DFT results

When V2CAs (P63/mmc) is calculated with revTPSS, the volume is 12 Å³ per atom. We ran LAK on SrMgF4 (P21) and found that its volume is 13 Å³ per atom. Experiment gives it a volume of 13.31 Å³/atom (298 K, diffraction). When AsKSe2 (Cc) is calculated with revPBE, the volume is 38 Å³ per atom. Experimentally, AsKSe2 (P1) has a volume of 30.79 Å³/atom (diffraction). We ran BLYP on Ba3ClInS4 (I4/mcm) and found that its volume is 31 Å³ per atom. Experiment gives it a volume of 27.93 Å³/atom (296 K, diffraction). We ran PET-OMat (a learned potential that was trained on PBE), at its own relaxed structure and not DFT's on half-Heusler NiSnZr (F-43m) and found that its volume is 19 Å³ per atom. As measured, it has a volume of 19.04 Å³/atom (diffraction). We ran optB86b-vdW on chalcopyrite CuGaTe2 (I-42d) and found that its volume is 28 Å³ per atom. We ran r2SCAN0 on chalcocyanite (CuO4S) and found that its volume is 11 Å³ per atom. In experiments on CuO4S (Pnma), the volume is 11.27 Å³/atom (100 K, diffraction). When SbSeI (Pnma) is calculated with GGA-PBEsol, the volume is 31 Å³ per atom. When SbSeI (Pnma) is measured, the volume is 31.15 Å³/atom (diffraction). We ran MS2 on TlCuSe2 (I-42d) and found that its volume is 25 Å³ per atom. As measured, it has a volume of 24.81 Å³/atom (diffraction). When tetragonal TlSe (I4/mcm) is calculated with LAK, the volume is 32 Å³ per atom. In experiments on it, the volume is 28.02 Å³/atom (diffraction). When inverse spinel Fe2O4Ti (Imma) is calculated with HSE06, the volume is 11 Å³ per atom. In the lab, Fe2O4Ti (Fd-3m) shows a volume of 11.14 Å³/atom (diffraction). We ran B3LYP on Nb4O15Sr5 (P-3c1) and found that its volume is 14 Å³ per atom. When it is measured, the volume is 13.30 Å³/atom (293 K, diffraction). When Cr2O4Si (Fddd) is calculated with PBE+U, the volume is 12 Å³ per atom. Measurements on it find a volume of 10.89 Å³/atom (diffraction). When AlBr3 (P2_1/c) is calculated with HSE06 (remark: it relaxed far from the starting structure), the volume is 46 Å³ per atom. When it is measured, the volume is 34.16 Å³/atom (293 K, diffraction). When Cd4I3P2 (Pbca) is calculated with AM05, the volume is 29 Å³ per atom. Experimentally, Cd4I3P2 (Pbca) has a volume of 28.83 Å³/atom (diffraction). We ran r²SCAN on D022 Pt3V (I4/mmm) and found that its volume is 15 Å³ per atom. Experimentally, Pt3V (I4/mmm) has a volume of 14.58 Å³/atom (diffraction). We ran PBE+D3 on EuBiW2O9 (Pnma) and found that its volume is 14 Å³ per atom. Experimentally, it has a volume of 13.99 Å³/atom (293 K, diffraction). We ran BLYP on RhSb3 (Im-3) and found that its volume is 27 Å³ per atom. Experimentally, it has a volume of 24.59 Å³/atom (diffraction). When cementite (CFe3) (Pnma) is calculated with PET-OMat (a learned potential that was trained on PBE), at its own relaxed structure and not DFT's, the volume is 9 Å³ per atom. Measurements on it find a volume of 9.66 Å³/atom (40 K, diffraction). When Ba2EuSbO6 (Fm-3m) is calculated with HSEsol, the volume is 15 Å³ per atom. Experimentally, it has a volume of 15.29 Å³/atom (diffraction). When body-centered cubic Ta is calculated with r2SCAN+D3, the volume is 18 Å³ per atom. Experiment gives it a volume of 18.06 Å³/atom (diffraction). When BiTe2Tl (R-3m) is calculated with r2SCANh, the volume is 36 Å³ per atom. We ran PBE0 on CrF3 (R-3c) and found that its volume is 12 Å³ per atom. We ran BEEF-vdW on β-FeSe (P4/nmm) and found that its volume is 23 Å³ per atom. In the lab, it shows a volume of 19.66 Å³/atom (295 K, diffraction). When CsSe3YZn (Cmcm) is calculated with rVV10, the volume is 30 Å³ per atom. In the lab, CsSe3YZn (Cmcm) shows a volume of 29.82 Å³/atom (153 K, diffraction). When Eu2O12W3 (C2/c) is calculated with r2SCAN+rVV10, the volume is 14 Å³ per atom. In the lab, it shows a volume of 13.89 Å³/atom (diffraction). When O12Rb2Se4Zn3 (P2_1/c) is calculated with revPBE, the volume is 21 Å³ per atom. Experiment gives O12Rb2Se4Zn3 (P21/c) a volume of 17.32 Å³/atom (293 K, diffraction). We ran r²SCAN on AgAsSe2 (R-3m) and found that its volume is 21 Å³ per atom. Experiment gives it a volume of 22.54 Å³/atom (diffraction). When zinc-blende InAs (F-43m) is calculated with revPBE, the volume is 30 Å³ per atom. In experiments on InAs (F-43m), the volume is 27.79 Å³/atom (diffraction). When FeMo2O8Rb (P-3m1) is calculated with vdW-DF2, the volume is 19 Å³ per atom. When AlGeNa (P4/nmm) is calculated with BLYP, the volume is 23 Å³ per atom. In experiments on AlGeNa (P4/nmm), the volume is 21.46 Å³/atom (diffraction). When Hf5Sn3 (P63/mcm) is calculated with HSE06, the volume is 22 Å³ per atom. As measured, it has a volume of 22.19 Å³/atom (diffraction).